DFT results

NiPd2F9 in #150 was studied in r²SCAN+U, where its atomic volume equals 12.8 Å³/atom.

Within r²SCAN+rVV10, Ni6Ga2C in #225 is found to have an atomic volume of 10.5 Å³/atom.

rosiaite-type strontium metaantimonate was studied in r²SCAN+rVV10, where its atomic volume equals 14.3 Å³/atom. Measurements on it find a volume of 14.35 Å³/atom (294 K, diffraction).

Cr2TaO6 in P21 was studied in r²SCAN+U, where its atomic volume equals 10.4 Å³/atom.

TlIn3S5 in #12 was studied in PBE, where its atomic volume equals 25.2 Å³/atom. In the lab, it shows a volume of 23.56 Å³/atom (diffraction).

Within PBE, AgAlSiS4 in #82 is found to have an atomic volume of 21.9 Å³/atom.

GeSbO3Br in #160 was studied in r²SCAN+rVV10, where its atomic volume equals 22.9 Å³/atom.

Within PBE, La2MgCu2 in P4/mbm is found to have an atomic volume of 24.9 Å³/atom. In experiments on La2MgCu2 (P4/mbm), the volume is 24.86 Å³/atom (diffraction).

Within r²SCAN+rVV10, Rb2NiH6 in #225 is found to have an atomic volume of 15.5 Å³/atom.

CsNaCrO4 in #173 was studied in r²SCAN+rVV10, where its atomic volume equals 19.4 Å³/atom.

CaIrSi in Pnma was studied in r²SCAN, where its atomic volume equals 17.8 Å³/atom.

Within r²SCAN+U, Mn4O5(OH)3 in #1 is found to have an atomic volume of 9.0 Å³/atom.

Within PBE, NiP2 (nickel diphosphide) in #166 (spin-restricted) is found to have an atomic volume of 15.2 Å³/atom. In the lab, NiP2 (C2/c) shows a volume of 14.50 Å³/atom (diffraction).

Within PBE, KBaUTe3 in #12 is found to have an atomic volume of 39.3 Å³/atom.

WCl4 (tungsten tetrachloride) in #2 was studied in r²SCAN+U+rVV10, where its atomic volume equals 24.7 Å³/atom.

Within r²SCAN, LaMnGa2Al in I-4m2 is found to have an atomic volume of 20.1 Å³/atom.

Within PBE, MoPO4 in #38 is found to have an atomic volume of 11.3 Å³/atom.

Within r²SCAN, rhombohedral double perovskite Ba2LaIrO6 is found to have an atomic volume of 15.7 Å³/atom.

Within r²SCAN, Mn6BeZnC2 in Fm-3m is found to have an atomic volume of 12.2 Å³/atom.

Within r²SCAN, Cr3VO7(OH) in #6 is found to have an atomic volume of 9.0 Å³/atom.

Within PBE, AlBF6 in #225 is found to have an atomic volume of 10.2 Å³/atom.

MoB (molybdenum monoboride) in #62 was studied in r²SCAN, where its atomic volume equals 10.4 Å³/atom. When MoB (I41/amd) is measured, the volume is 10.23 Å³/atom (diffraction).

Within r²SCAN, U3SnN in #221 is found to have an atomic volume of 22.6 Å³/atom.

Mn2Au5 in #12 was studied in r²SCAN, where its atomic volume equals 16.8 Å³/atom. In the lab, it shows a volume of 16.67 Å³/atom (diffraction).

Within r²SCAN, Cs8Cu7Br16 in Immm is found to have an atomic volume of 39.1 Å³/atom.

half-Heusler LiMgBi was studied in PBE, where its atomic volume equals 26.5 Å³/atom.

RbPaSe3 in P63cm (no spin) was studied in r²SCAN+rVV10, where its atomic volume equals 34.1 Å³/atom.

Within r²SCAN+U, V6O13 (hexavanadium tridecaoxide) in #12 is found to have an atomic volume of 11.4 Å³/atom. When V6O13 (C2/m) is measured, the volume is 11.49 Å³/atom (diffraction).

Within r²SCAN+D4, (SOCl2)2(Cl2) in P2/c is found to have an atomic volume of 25.8 Å³/atom.

BaMg2Cu2 in #139 was studied in PBE, where its atomic volume equals 24.0 Å³/atom.

Mn6Au2Sn in #123 was studied in r²SCAN, where its atomic volume equals 16.3 Å³/atom.

Within r²SCAN+U, KNiCoF6 in #131 is found to have an atomic volume of 13.4 Å³/atom.